Calculated properties

r2SCAN+rVV10 predicts that NaHgAs (P63/mmc) has a computed VBM–CBM gap of 0.00 eV.
r²SCAN predicts that CaLaMg2 (P4/mmm) has a computed VBM–CBM gap of 0.00 eV.
DD-RSH-CAM gives NaVO3 (Pc) a computed VBM–CBM gap of 3.83 eV. As measured, NaVO3 (C2/c) has a band gap of 3.1 eV (powder, 295 K, diffuse reflectance).
HSE06 predicts that K3PdC2F (P4/mmm) has a computed VBM–CBM gap of 1.85 eV.
HSE06 gives Sr2AlSbO6 (R3) a computed VBM–CBM gap of 5.27 eV.
HSE06 gives In3Se3Br (P3m1) a computed VBM–CBM gap of 1.44 eV.
r²SCAN predicts that Li2IrAs (F-43m) has a computed VBM–CBM gap of 0.00 eV.
HSE06 gives NaSnCl3 (R3c) a computed VBM–CBM gap of 4.44 eV.
HSE06+D3 predicts that PTeI (R3m) has a computed VBM–CBM gap of 0.90 eV.
r2SCAN+rVV10 gives CsTlSb2O4 (C2) a computed VBM–CBM gap of 2.39 eV.
HSE06 predicts that CaHgBr4 (C2/m) has a computed VBM–CBM gap of 2.85 eV.
HSE06 gives NaMnAs (P4/nmm) a computed VBM–CBM gap of 1.61 eV.
r²SCAN gives Li5S2Br (P3m1) a computed VBM–CBM gap of 3.87 eV.
rev-vdW-DF2 gives PbGeBr2Cl2 (P21) a computed VBM–CBM gap of 3.03 eV.
r2SCAN+rVV10 predicts that CsRbSe (P4/nmm) has a computed VBM–CBM gap of 2.33 eV.
r²SCAN gives CeTh2O6 (I4/mmm) a computed VBM–CBM gap of 2.07 eV.